orthorhombic MgMn₂NP (Cmcm, no. 63) by WC => electronic density of states near the Fermi level (within about 0.2 eV) 0.799 states/eV per atom
YRuO3 (Pnma) by PBEsol+DMFT => calculated bandgap 0.0 eV [measured: band gap = 0.07 eV (temperature dependence of resistivity)]
monoclinic C₂₀H₁₈ (C2, no. 5) by HSE06+D3 => atomic volume 9 A^3/atom [measured: volume = 9.16 Å³/atom (130 K, diffraction)]
face-centered cubic Li by r²SCAN+D3(BJ) => bulk modulus B_0 14 GPa [measured: Li (Im-3m): bulk modulus = 13.3 GPa (single crystal, from single-crystal elastic constants)]
rhombohedral LaInH₆ (R3̄m, no. 166), lattice fixed to that of LaRhH₆ by PBEsol => electronic density of states near the Fermi level (within about 0.2 eV) 0.120 states/eV per atom
HfTiCu (P4/nmm), +1.5% biaxial strain in the (110) plane, other dimensions held by r2SCAN (remark: doubtful) => energy difference ΔE with respect to the unstrained lattice 6.180 meV atom⁻¹
orthorhombic Sc₇Ni₂Te₂ (Imm2, no. 44), uniaxially strained by -1.5% along [100] by r²SCAN+rVV10 => atomic volume 21 A^3/atom
orthorhombic Nb₁₆CuPt (Cmmm, no. 65), +2.4% biaxial strain parallel to (010) by HSE06 => electronic density of states near the Fermi level (within about 0.4 eV) 0.786 states/eV per atom, energy difference ΔE with respect to the unstrained lattice 12.24 meV atom⁻¹, mean in-plane stress σ_∥ (positive = tensile) 4.193 GPa
trigonal CsInBiH (P3m1, no. 156), +1% biaxial strain parallel to (0001) by r2SCAN (remark: doubtful) => calculated bandgap 0.2 eV
In2CN2O2 (P63/mmc) by BLYP (remark: doubtful) => directionally averaged hole effective mass (harmonic mean) 1.488 m_0
trigonal Sc₂TiO₃ (P3̄m1, no. 164) by PBEsol => E_f -2.9 eV atom⁻¹
rhombohedral CsErSe₂ (R3̄m, no. 166) by MACE-MPA-0 (machine-learned potential) => atomic volume 33 A^3/atom